Simulation summary

crystal & symmetry & system & experiment & functional & remark & result \\
\hline
monoclinic Li$_4$P$_2$O$_8$·4H$_2$O (100) surface & P2$_1$/c, #14 & outermost layer H, subsurface LiO & - & DFT-r2SCAN & - & perpendicular relaxation of the outermost hydrogen atoms away from the slab's central plane 0.15 Å \\
triclinic Ba$_4$ZrN$_4$ (001) surface & P-1, #2 & outermost layer Ba, subsurface BaN$_2$ & - & DFT-r2SCAN & The ionisation energy lies outside the usual range, so it may be wrong & specific surface energy 0.7 J/m2 \\
tetragonal Nb$_2$CrB$_2$ (201) surface & P4/mbm, #127 & outermost layer B, subsurface Nb & - & DFT-r2SCAN & - & perpendicular relaxation of the outermost boron atoms away from the slab's central plane -0.11 Å \\
Pt5AlP & P4/mmm & (100) surface, ending in Pt2Al over Pt3P and, on the other side, ending in Pt3P over Pt2Al & - & DFT-r2SCAN & - & surface energy averaged over both terminations 1.86 J/m2; average isotropic surface stress (positive = tensile) 2.2 N/m \\
Na3AsS3 & P213 & Se on As's site & - & DD-RSH-CAM & - & charge-state transition level (+/−) referenced to the VBM 2.21 eV; charge-state transition level (+/−) under the CBM 2.13 eV \\
orthorhombic Ba$_2$OSe & Pmn2$_1$, #31 & interstitial selenium & - & r2SCAN+rVV10 with HSE06 band edges & further charges may be stable & zero-phonon line for hole capture in charge state -2 1.76 eV; Franck–Condon relaxation energy on hole trapping by the -2 charge state 1.22 eV \\
NaNdTiO4 & P4/nmm & Na on Nd's site & - & DFT-HSE06 & The perfect crystal gains by a distortion that a defect or a carrier set off in another calculation, so it is probably unstable at 0 K, and these numbers are for the undistorted form; 4f levels left out & charge-state transition level (0/−) referenced to the VBM 0.79 eV; charge-state transition level (0/−) under the CBM 3.49 eV; charge-state transition level (−/2−) referenced to the VBM 1.11 eV; charge-state transition level (−/2−) under the CBM 3.18 eV \\
YbCuSi & P63/mmc & - & volume 17.60 Å³/atom (diffraction) & DFT-r2SCAN & - & mean atomic volume 19 Å³ per atom \\
monoclinic CuAlTeS (110) surface & Cc, #9 & outermost layer Te, subsurface Al, from the bulk band edges & - & DFT-r2SCAN & - & conduction band minimum below the vacuum level 3.6 eV \\
monoclinic InSbSe & Pm, #6 & nitrogen substitutional on selenium, 1a site, fractional coordinates 0.6, 0, 0.86, growth limit where the defect forms most readily & - & r2SCAN+rVV10 with HSE06 band edges & - & energy of formation for net charge +1 with the electron chemical potential at the VBM 3.19 eV; energy of formation for net charge 0 with the electron chemical potential at the VBM 2.75 eV; energy of formation for net charge -1 with the electron chemical potential at the VBM 3.01 eV \\
orthorhombic Ca$_2$Pd$_2$Ag (011) surface & Immm, #71 & outermost layer a half-occupied layer of Ag, subsurface Pd & - & DFT-r2SCAN & - & directionally averaged tensile surface stress 0.8 N/m \\
monoclinic Ba$_3$In$_2$P$_4$ & C2/c, #15 & interstitial phosphorus & - & r2SCAN+rVV10 with HSE06 band edges & - & no. of unpaired electrons for defect charge +1 0.00; no. of unpaired electrons for defect charge 0 1; no. of unpaired electrons for defect charge -1 0.00 \\
triclinic SrCaNi(PO$_4$)$_2$ (01-1) surface & P-1, #2 & outermost layer 2 O, subsurface O & - & r2SCAN+U & - & perpendicular relaxation of the outermost oxygen atoms away from the slab's central plane -0.09 Å \\
cubic Cd$_4$TeSe$_3$ & P-43m, #215 & hydrogen interstitial defect & - & r2SCAN+rVV10 with HSE06 band edges & - & charge-state transition level (+/−) referenced to the VBM 1.25 eV; charge-state transition level (+/−) under the CBM 0.15 eV \\
orthorhombic Ga$_2$AlN$_3$ & Imm2, #44 & - & - & DFT-r2SCAN & - & ΔH$_f$ -1.0 eV per atom \\
orthorhombic MgCoBO$_4$ & Pnma, #62 & silicon substitutional on boron & - & DFT-HSE06 & - & charge-state transition level (+/0) referenced to the VBM 3.17 eV; charge-state transition level (+/0) under the CBM 1.23 eV \\
triclinic Ca$_4$P$_6$O$_{19}$ & P-1, #2 & nitrogen substitutional on oxygen, site multiplicity 2, Wyckoff letter i, coordinates 0.39, 0.73, 0.72 & - & r2SCAN with HSE06 band edges & - & full width at half maximum of the emission band at 300 K for electron capture at charge 0 0.89 eV \\
monoclinic SrBiO$_3$ & - & carbon substitutional on oxygen, position 4e, fractional coordinates 0.23, 0.69, 0.45, with the crystal's decomposition phases as atomic reservoirs & - & r2SCAN with HSE06 band edges & - & energy of formation for net charge +2 with the electron chemical potential at the VBM 6.50 eV \\
rhombohedral CaBi$_2$O$_4$ (0001) surface & R-3m, #166 & outermost layer Bi, subsurface O & - & r2SCAN+rVV10 & - & perpendicular relaxation of the outermost bismuth atoms away from the slab's central plane 0.00 Å \\
monoclinic Ag$_2$TeS$_3$ & Cc, #9 & interstitial sulfur & - & r2SCAN with HSE06 band edges & - & charge-state transition level (2+/+) referenced to the VBM 0.19 eV; charge-state transition level (2+/+) under the CBM 2.09 eV; charge-state transition level (+/0) referenced to the VBM 0.77 eV; charge-state transition level (+/0) under the CBM 1.50 eV; charge-state transition level (0/−) referenced to the VBM 1.53 eV; charge-state transition level (0/−) under the CBM 0.74 eV \\
tetragonal La$_2$Te (103) surface & I4/mmm, #139 & outermost layer La, subsurface Te & - & r2SCAN+rVV10 & - & work function 3.2 eV \\
cubic Ba$_2$YTaO$_6$ & Fm-3m, #225 & oxygen vacancy & - & r2SCAN with HSE06 band edges & further charges may be stable; The perfect crystal gains by a distortion that a defect or a carrier set off in another calculation, so it is probably unstable at 0 K, and these numbers are for the undistorted form & charge-state transition level (2+/+) referenced to the VBM 3.34 eV; charge-state transition level (2+/+) under the CBM 1.63 eV; charge-state transition level (+/0) referenced to the VBM 4.19 eV; charge-state transition level (+/0) under the CBM 0.77 eV \\
tetragonal U$_3$Si (001) surface & - & outermost layer USi, subsurface 2 U and, on the other side, outermost layer 2 U, subsurface USi & - & DFT-r2SCAN & - & surface energy averaged over both terminations 1.62 J/m2; average isotropic surface stress (positive = tensile) 2.2 N/m \\
GaAs & - & Cr$_{i}$ diffusion, zinc-blende, singly positive, unpaired electrons: 5 & - & DFT-HSE06 & - & migration barrier in all three dimensions 0.50 eV \\
cubic Sr$_2$NF & Fd-3m, #227 & neutral fluorine vacancy, F-rich regime & - & DFT-r2SCAN & - & defect formation energy (no ionic relaxation) 6.54 eV; total moment difference (final − initial) 1 Bohr magnetons \\
cubic Mg$_3$CdTe$_4$ & P-43m, #215 & tellurium vacancy & - & r2SCAN+rVV10 with HSE06 band edges & - & no. of unpaired electrons for defect charge +2 0.00; no. of unpaired electrons for defect charge 0 0.00; no. of unpaired electrons for defect charge -1 1 \\
Sr2TiO(PO4)2 & Cc & Al on Ti's site & - & r2SCAN with HSE06 band edges & further charges may be stable & full width at half maximum of the emission band at 300 K for electron capture at charge 0 0.84 eV \\
YbPdSn & P-62m & (10-10) surface, ending in YbPdSn over Sn and, on the other side, ending in Sn over Pd & - & DFT-r2SCAN & - & surface energy averaged over both terminations 1.12 J/m2; average isotropic surface stress (positive = tensile) 0.9 N/m \\
monoclinic Tm$_4$O$_4$(BO$_3$)Cl & P2$_1$/c, #14 & chlorine-on-oxygen antisite defect, crystallographic site 4e, x/a = 0.18, y/b = 0.12, z/c = 0.28 & - & r2SCAN with HSE06 band edges & 4f levels left out & charge-state transition level (+/0) referenced to the VBM 5.58 eV; charge-state transition level (+/0) under the CBM 0.95 eV; charge-state transition level (0/−) referenced to the VBM 5.74 eV; charge-state transition level (0/−) under the CBM 0.79 eV \\
tetragonal Th$_2$Au (110) surface & I4/mcm, #140 & outermost layer 2 Th, subsurface Th and, on the other side, outermost layer Th, subsurface 2 Au & - & DFT-r2SCAN & - & surface energy averaged over both terminations 1.35 J/m2; average isotropic surface stress (positive = tensile) 1.1 N/m \\
rhombohedral KErO$_2$ & R-3m, #166 & interstitial erbium & - & r2SCAN with HSE06 band edges & further charges may be stable; 4f levels left out & charge-state transition level (3+/2+) referenced to the VBM 4.24 eV; charge-state transition level (3+/2+) under the CBM 1.40 eV; charge-state transition level (2+/+) referenced to the VBM 4.70 eV; charge-state transition level (2+/+) under the CBM 0.94 eV \\
wurtzite AlN & P6$_3$mc, #186 & complex of an aluminum vacancy and a sulfur substitutional on nitrogen & - & DFT-r2SCAN & S_N–v_Al can rearrange into a lower defect & charge-state transition level (+/0) referenced to the VBM 1.07 eV; charge-state transition level (0/−) referenced to the VBM 1.50 eV; charge-state transition level (−/2−) referenced to the VBM 1.97 eV \\